Compound; Space group; System; experimental value; Functional; Result
Pb₃Bi₂₄ThTe₁₂Se₁₂S₄; Cm; (001) slab; -; RPBE; RPBE E_ads(H₂O, molecular) -0.24 eV
Sb₄(AsN₂)(N₃)₁₁; P1; spin polarisation off; -; r2SCAN+rVV10; formation enthalpy 0.59 eV per atom
Mg₂HgTe₃; Cmc2₁; (010) slab; -; r2SCAN+rVV10; specific surface energy 0.35 J m-2
PdPt₃Sn₄S₄; P1; -; -; r2SCAN+rVV10; "theoretical density 9.29 g/cm^3; signed distance to the hull of all other phases (positive above) -1 meV atom⁻¹; energy of cohesion 4.74 eV per atom"
VW₄Ge₂Si; I4/mcm; -; -; DFT (PBEsol); incompressibility 262 GPa
RbPb₂BiSe₄; R-3m; -; -; HSE06 with spin-orbit coupling; "ΔEg (smallest vertical gap minus band gap, HSE06 with SOC) 0.05 eV; spin–orbit lowering of the HSE06 gap Eg 0.48 eV"
La₂Rh₂In; P4/mbm; -; -; r2SCAN meta-GGA; atomic volume 23.4 Å³ per atom
Ta₂NiRhBe₂; Cmcm; (130) slab, spin polarisation off; -; r2SCAN meta-GGA; E_vac − EF 4.72 eV
W2ReRh3; P2/m; -; -; r2SCAN meta-GGA; magnetic moment 0.00 Bohr magnetons per atom
Y₂BeS₄; Pnma; -; -; r2SCAN meta-GGA; formation enthalpy -2.03 eV per atom
MgCdPtO₄; P4₁22; -; -; HSE06 hybrid DFT; "calculated minimum vertical gap between the valence and conduction bands 3.47 eV; calculated band gap with SOC 3.35 eV"
Mg₄₇Zn₆RuN₃₆; P-6; -; -; r2SCAN meta-GGA; "theoretical density 3.19 g/cm^3; signed distance to the hull of all other phases (positive above) 67 meV atom⁻¹; energy of cohesion 3.73 eV per atom"
BaHgS₂; Pa-3; -; -; r2SCAN+rVV10; "modulus of rigidity 12 GPa; tensile modulus 31 GPa"
Y₂NiSn₆; Cmmm; (151) slab, spin polarisation off; -; r2SCAN meta-GGA; specific surface energy 0.89 J m-2
BaAl2SiO6; R32; -; -; G0W0 from r2SCAN (with r2SCAN's spin-orbit coupling added); "calculated min. direct gap (G0W0, incl. SOC) 7.57 eV; calculated energy difference between the lowest direct and fundamental quasiparticle gaps (G₀W₀ including spin–orbit coupling) 0.11 eV"
vanadium(II) sulfide; P4₂/mcm; -; VS (P63/mmc): volume = 14.21 Å³/atom (diffraction); r2SCAN+rVV10; atomic volume 16.0 Å³ per atom